Calculated properties

compound; symmetry; system; functional; remark; result; observed
calcium silicon nitride (CaSiN₂); I4̄2d; -; PET-MAD-S 1.6 (machine-learned potential); -; lowest optical phonon at the zone centre (negative if imaginary) 146.0 cm⁻¹; -
Ga2Al3N5; R3m; -3.6% biaxial strain in the (0001) plane, other dimensions held; GW (G₀W₀@r2SCAN); -; calculated band gap 4.2 eV; Al0.6Ga0.4N (alloy, wurtzite, P63mc): band gap 4.72 eV (film, 295 K, optical transmission)
Li₄P₂Sr; R3̄m; -; DFT-PBEsol; -; volume 17 Å³ per atom; -
Sr2AgAuBi2; Cm; -; DFT-HSE06; doubtful: it includes the strain energy of another functional's geometry; formation energy -0.8 eV per atom; -
Cs₃HO₄Te; P4̄3m; -; DFT-r2SCAN; -; hole mass (harmonic mean over directions) 0.740 m_e; -
Al2NP; Pmn21; -; DFT-r2SCAN; -; "lowest optical phonon at the zone centre (negative if imaginary) 108.4 cm⁻¹; mean lattice thermal conductivity at 300 K 36.80 W/(m K); mean lattice thermal conductivity at 300 K with a single isotope of each element 36.81 W/(m K)"; -
PbZn3TeSSe2; Cm; -; DFT-HSE06; -; calculated band gap 1.9 eV; -
Al₂AsP; P4̄m2; P = 8 GPa; WC; -; calculated band gap 1.0 eV; -
GeSiO4; Cmmm; -1% biaxial strain in the (001) plane; DFT-r2SCAN; -; "energy relative to the unstrained cell 3.018 meV/atom; mean in-plane stress, positive in tension -5.161 GPa"; -
CoMg₂O₆Sr₃; C2; -; r2SCAN+rVV10; -; "largest spin moment on one atom 2.416 μB; energy of mixing from SrMgO2 and SrCoO2 in the P3121 structure -2.672 meV/atom"; -
InNbSc; I4mm; -; PET-OMat-S (machine-learned potential); -; formation energy 0.0 eV per atom; -
RuV₂; P3̄m1; -; MACE-MPA-0 (machine-learned potential); -; "elastic constant C44 104.0 GPa; Poisson's ratio (Hill average) 0.330; longitudinal speed of sound in a polycrystal 6.700 km/s; transverse speed of sound in a polycrystal 3.375 km/s; elastic Debye temperature 472.6 K"; -
Nb₃TaTi₂; Cmmm; -; PET-OMAD-S (machine-learned potential); -; formation energy 0.0 eV per atom; -
Ca₂PPt; Amm2; -; DFT-HSE06; -; volume 23 Å³ per atom; -
Ag₂Ba₂S₂Se₃TeY₂; Cm; -; DFT-r2SCAN; -; formation energy -1.8 eV per atom; -
MnRhPtSn; F-43m; -; DFT-r2SCAN; -; net magnetic moment 1.2 μB per atom; -
PdV₂; Fd3̄m; -; DFT-PBEsol; doubtful; resistivity at 300 K 68 μΩ cm; -
CdGaAlSSe3; P1; +2% biaxial strain in the (001) plane, other dimensions held; DFT-PBEsol; -; "energy relative to the unstrained cell 4.551 meV/atom; mean in-plane stress, positive in tension 1.427 GPa"; -
Tl2AsBi; I-42d; -; HLE17; -; density of states within about 0.2 eV of the Fermi level 0.132 states/eV per atom; -
GaIrNb; P6̄2m; -; DFT-HSE06; -; density of states within about 0.2 eV of the Fermi level 0.297 states/eV per atom; -
Al₂O₅Zr; Cmcm; (001) in-plane biaxial strain of +0.5%; GW (G₀W₀@r2SCAN); -; calculated band gap 7.1 eV; -
33R-SiC; R3m; -1.5% biaxial strain in the (0001) plane; DFT (LDA); -; calculated smallest direct gap 3.127 eV; unstrained SiC (cubic, F-43m): smallest direct gap 6.0 eV (300 K)
HgS₂Te₃Zn₄; R3m; -; HISS; -; calculated smallest direct gap 0.559 eV; -
La2NiO2; I4/mmm; -; DFT-HSE06; -; highest zone-centre vibration of the computed cell 543.4 cm⁻¹; -
Al2Ti4O11; P-1; -; HSE06+D3(BJ); -; "calculated smallest direct gap 4.377 eV; hole mass (harmonic mean over directions) 3.839 m_e; shear modulus (Hill average) 28.69 GPa; Young's modulus (Hill average) 70.88 GPa; Poisson's ratio (Hill average) 0.235"; -
PbSSeSn; P2/m; -; PET-OMat-S (machine-learned potential); -; volume 28 Å³ per atom; -
GeTa; P2₁3; -; DFT-PBEsol; -; "electron-phonon coupling constant λ 0.314; electrons' mean free path at 300 K 8.490 nm"; -
CoEuFeP₂; I4̄m2; -; DFT-PBEsol; -; bulk modulus 103 GPa; -
MgHg2ZnTe3S; Cm; -; DFT-PBEsol; -; formation energy -0.4 eV per atom; -
Ba₂Cu₃O₆Sr; C2/m; (100) in-plane biaxial strain of +1.6%; DFT-r2SCAN; doubtful: the average over energy may be far from the value at the Fermi level itself, and can even change the other way; density of states within about 0.4 eV of the Fermi level 0.210 states/eV per atom; -
Y2RuSi; P4/mmm; -; DFT-HSE06; -; "elastic constant C13 69.93 GPa; elastic constant C33 132.4 GPa; elastic constant C44 57.07 GPa; Poisson's ratio (Hill average) 0.296; longitudinal speed of sound in a polycrystal 5.078 km/s; transverse speed of sound in a polycrystal 2.735 km/s"; -
Na₂S₄SiZn; I4̄; -; DFT-PBEsol; without LO-TO splitting; highest zone-center phonon frequency 512 cm⁻¹; -